Calculated properties

Task: estimate the DFT-PBE result for Ga2 In1 O6 Sc1 (space group P-3m1).
Answer: lattice constant a 3.346 Å and lattice constant c 12.01 Å

Q: What does DFT (r2SCAN) give for a vanadium-on-niobium substitution in C4 Nb1 Si3 (space group P3m1) (1 in 4)?
A: The lattice constant a is 3.121 Å, the lattice constant c is 10.56 Å, the mean distance from the doped site to its 4 nearest neighbours is 1.979 Å and the change in volume per atom is -1.391 %.

Task: estimate the DFT-PBEsol result for a silicon-on-arsenic substitution in ordered Ga0.5Al0.5As0.5Sb0.5 (space group R3m) (1 in 7).
Answer: lattice constant a 4.152 Å, lattice constant c 20.64 Å, mean distance from the doped site to its 4 nearest neighbours 2.438 Å and change in volume per atom -0.305 %

Task: estimate the DFT (r2SCAN) result for yttrium fluoride (space group Pm-3m).
Answer: lattice constant a 4.350 Å, density 2.944 g/cm³, mean distance to the nearest neighbour 2.175 Å and mean distance from Y to its 6 nearest neighbours 2.175 Å
Experimentally, YF3 (orthorhombic YF3 type, Pnma) has a density of 5.069 g/cm³ (X-ray density, X-ray diffraction).

Task: estimate the DFT-PBE result for a magnesium-on-bismuth substitution in anti-Th3P4-type La4Bi3 (16.7% Mg).
Answer: lattice constant a 9.892 Å, mean distance from the doped site to its 8 nearest neighbours 3.489 Å and change in volume per atom 0.156 %

Q: What does DFT (r2SCAN) give for a silicon-on-aluminum substitution (next to 1 As and 3 Sb) in Al2 As5 In5 Sb2 (space group R3m) (25% Si)?
A: The lattice constant a is 4.350 Å, the lattice constant c is 73.60 Å, the mean distance from the doped site to its 4 nearest neighbours is 2.556 Å and the change in volume per atom is 0.029 %.

Task: estimate the DFT (r2SCAN) result for a tin-on-indium substitution in In1 N3 Sc2 (space group P-3m1) (1 in 8).
Answer: lattice constant a 3.227 Å, lattice constant c 15.65 Å, mean distance from the doped site to its 6 nearest neighbours 2.240 Å and change in volume per atom -0.234 %

Task: estimate the DFT-PBE result for AuSb2 (space group Pa-3).
Answer: lattice constant a 6.780 Å
Experimentally, it has a = 6.659 Å (aurostibite).

Task: estimate the DFT-PBEsol result for a cadmium-on-manganese substitution in manganese sulfide (space group Fm-3m) (1 in 16) (remark: not the ground state).
Answer: lattice constant a 4.999 Å, mean distance from the doped site to its 6 nearest neighbours 2.595 Å and change in volume per atom 3.063 %

Task: estimate the DFT-PBEsol result for a lithium-on-mercury substitution in ordered Cd0.25Hg0.25Zn0.5Se0.5S0.5 (space group Pm) (1 in 4).
Answer: lattice constant a 6.917 Å, lattice constant b 3.983 Å, lattice constant c 7.080 Å, mean distance from the doped site to its 4 nearest neighbours 2.417 Å and change in volume per atom -2.216 %

Task: estimate the DFT (r2SCAN) result for Al2 Cu1 Mg1 (space group Cmcm).
Answer: lattice constant a 3.995 Å, lattice constant b 9.231 Å and lattice constant c 7.036 Å
Experimentally, it has a = 4.012, b = 9.265, c = 7.124 Å (diffraction, on the paper's own axes).

Q: What does DFT-PBEsol give for B2 TiRu?
A: The lattice constant a is 3.046 Å, the density is 8.749 g/cm³, the mean distance to the nearest neighbour is 2.638 Å and the shortest distance between two atoms is 2.638 Å.
Measurements on it find a = 3.067 Å (B2).

Task: estimate the PBE+D3(BJ) result for Bi1 Se4 V1 (space group P-6m2).
Answer: lattice constant a 3.507 Å and lattice constant c 12.96 Å

Task: estimate the DFT-PBEsol result for Cd substituting for In (site 3 of 4) in In4GaSb5 (space group Cm) (1 in 12).
Answer: lattice constant a 7.863 Å, lattice constant b 4.542 Å, lattice constant c 18.82 Å, mean distance from the doped site to its 4 nearest neighbours 2.771 Å and change in volume per atom -0.445 %

Task: estimate the DFT-PBEsol result for cassiterite (tin dioxide).
Answer: lattice constant a 4.769 Å, lattice constant c 3.212 Å, density 6.851 g/cm³, mean distance to the nearest neighbour 2.066 Å and shortest distance between two atoms 2.066 Å
Experimentally, SnO2 (P42/mnm) has a = 4.74 Å and a density of 6950 kg/m³ (tetragonal, 293 K).

Q: What does DFT-PBEsol give for ordered Cd0.875Zn0.125Se (space group P3m1)?
A: The lattice constant a is 4.262 Å and the lattice constant c is 27.97 Å.

Q: What does DFT-PBEsol give for ordered Ge0.5Si0.5O2 (space group Pmn21)?
A: The lattice constant a is 2.785 Å, the lattice constant b is 8.649 Å, the lattice constant c is 4.301 Å, the density is 5.281 g/cm³, the mean distance to the nearest neighbour is 1.814 Å and the shortest distance between two atoms is 1.792 Å.

Q: What does DFT-PBEsol give for a hafnium-on-titanium substitution in Ge1 Mg2 O6 Ti1 (space group R3) (1 in 4)?
A: The lattice constant a is 5.047 Å, the lattice constant c is 13.79 Å, the mean distance from the doped site to its 6 nearest neighbours is 2.068 Å and the change in volume per atom is 1.397 %.

Task: estimate the DFT (LDA) result for ordered In0.5Al0.5P0.25As0.75 (space group R3m).
Answer: lattice constant a 4.093 Å and lattice constant c 40.13 Å

Task: estimate the DFT-PBEsol result for an oxygen-on-chlorine substitution in potassium chloride (1 in 16).
Answer: lattice constant a 6.184 Å, mean distance from the doped site to its 6 nearest neighbours 2.941 Å and change in volume per atom -1.857 %

Task: estimate the DFT-PBEsol result for CsCl-type MnRh.
Answer: lattice constant a 2.988 Å, density 9.829 g/cm³, mean distance to the nearest neighbour 2.587 Å and mean distance from Mn to its 8 nearest neighbours 2.587 Å
In the lab, it shows a = 3.051 Å (β (CsCl type), quenched from 900/550 °C).

Task: estimate the DFT-PBEsol result for cadmium telluride (space group P3m1).
Answer: lattice constant a 4.586 Å and lattice constant c 7.519 Å

Task: estimate the DFT-PBEsol result for a germanium-on-arsenic substitution in As1 Hg2 I1 (space group R3m) (1 in 7).
Answer: lattice constant a 4.487 Å, lattice constant c 22.97 Å, mean distance from the doped site to its 4 nearest neighbours 2.563 Å and change in volume per atom -0.036 %

Q: What does PBE+D3(BJ) give for As3 Bi2 Br3 Sb2 (space group Cm)?
A: The lattice constant a is 15.18 Å, the lattice constant b is 4.053 Å, the lattice constant c is 9.179 Å, the density is 6.621 g/cm³, the mean distance to the nearest neighbour is 2.751 Å and the β of the conventional cell is 90.68 °.